Task: estimate the DFT (PBEsol) result for PdTl2F6 in Fm-3m (remark: without LO-TO splitting).
Answer: ω_max(Γ) 585 1/cm

Q: What does DFT-LDA give for Pt8Ni2ZnHg in I4/mmm?
A: The D(E) averaged from about 0.4 eV below to about 0.4 eV above EF is 1.100 states/eV per atom, the spin polarisation in the vicinity of the Fermi level is -17.12 % and the largest on-site spin moment is 0.679 Bohr magnetons.

Task: estimate the r2SCAN meta-GGA result for HgZn4S5 in I-4 (ε_biax = -0.8% in the (001) plane).
Answer: lowest Γ-point phonon frequency excluding acoustic modes (imaginary reported as negative) 55.08 1/cm, direction-averaged optical dielectric constant 5.964 and n_avg (long-wavelength limit, mean over directions) 2.442

As measured, BS (R-3m) has a band gap of 3.1 eV (rhombohedral layered r-BS, powder, 300 K, UV-visible absorption spectroscopy).
Q: What does DFT-LDA give for r-boron monosulfide in R-3m?
A: The calculated energy gap is 1.79 eV.

Task: estimate the SCAN result for AlIn5P6 in P-31m (remark: doubtful: it includes the strain energy of another functional's geometry).
Answer: enthalpy of mixing ΔH_mix from the P63/mmc end members AlP and InP 34.44 meV atom⁻¹

Task: estimate the N12 result for Zr2NiGe in P21/m.
Answer: D(E) averaged from about 0.2 eV below to about 0.2 eV above EF 0.987 states/eV per atom

Task: estimate the PET-OMat-S (machine-learned potential) result for Ru2Al3 in I4/mmm (ε_[100] = -2%, uniaxial).
Answer: atomic volume 13.7 Å3/atom

Task: estimate the r2SCAN+D4 result for AlInN2 in P-4m2.
Answer: maximum zone-centre phonon frequency ω_max of the modelled cell 668.3 1/cm and enthalpy of mixing ΔH_mix from the F-43m end members AlN and InN 61.91 meV atom⁻¹

Task: estimate the HSE03 result for ZrHf3C4 in Cmmm.
Answer: calculated energy gap 0.00 eV

Task: estimate the MS2 result for MgCu2GeTe4 in I-42m.
Answer: atomic volume 27.8 Å3/atom

Task: estimate the HSE06 hybrid DFT result for BeHgZnS3 in P3m1.
Answer: calculated energy gap 1.84 eV

Q: What does CHGNet 0.3.0 (machine-learned potential) give for CaZrGeO5 in C2/c (ε_biax = +0.8% in the (001) plane)?
A: The atomic volume is 14.2 Å3/atom.

Q: What does HSE06 hybrid DFT give for D022 NbPd3 (biaxially strained by -1.5% in the (110) plane, cell otherwise fixed)?
A: The D(E) averaged from about 0.2 eV below to about 0.2 eV above EF is 0.322 states/eV per atom, the average electron speed at the Fermi level is 6.102 10⁵ m/s, the strain-induced change in total energy is 11.42 meV atom⁻¹ and the mean in-plane normal stress in the tension-positive convention is -8.420 GPa.

Q: What does LC-ωPBE give for Y2ZrO5 in Cmc2_1 (fixed Bi2ZrO5 cell)?
A: The calculated Eg (direct) is 9.993 eV.

Q: What does r2SCAN meta-GGA give for A15 Nb3Rh (ε_[110] = +1%, uniaxial)?
A: The D(E) averaged from about 0.2 eV below to about 0.2 eV above EF is 0.659 states/eV per atom, the strain-induced change in total energy is 1.109 meV atom⁻¹ and the uniaxial stress σ (positive in tension) is 2.114 GPa.

Task: estimate the r2SCAN meta-GGA result for hexagonal molybdenum phosphide (shear strain of +1.5% between the [0001] and [11-20] directions).
Answer: mean nearest-neighbour (NN) spacing 2.438 Å, minimum first-shell distance around Mo 2.438 Å and distance from Mo to its farthest first-shell neighbor 2.469 Å

Task: estimate the DFT (PBEsol) result for CsZn4BiAs2 in P4/mmm (at 0.5 GPa).
Answer: D(E) averaged from about 0.2 eV below to about 0.2 eV above EF 0.161 states/eV per atom

Task: estimate the PET-OMat-S (machine-learned potential) result for NbRh2 in Cmmm.
Answer: E_form -0.48 eV/atom

Q: What does DFT (PBEsol) give for HfIr4Al3 in P4/mmm?
A: The E_form is -0.92 eV/atom.

Q: What does r2SCAN meta-GGA give for Ru2PtAg in Pmmm (remark: doubtful: it includes the strain energy of another functional's geometry)?
A: The E_form is 0.41 eV/atom.

Q: What does DFT-LDA give for CsRb3O4 in C2?
A: The enthalpy of mixing ΔH_mix from the Cmce end members CsO and RbO is -1.230 meV atom⁻¹.

Q: What does r2SCAN meta-GGA give for Ta2CoRu5 in I4/mmm (pressurized to 6 GPa)?
A: The atomic volume is 13.8 Å3/atom.

Task: estimate the PET-OMAD-S (machine-learned potential) result for HfZr3Ga4Sb4 in I4mm.
Answer: atomic volume 20.9 Å3/atom

Task: estimate the DFT-LDA result for MoAg8 in I4/mmm.
Answer: calculated energy gap 0.00 eV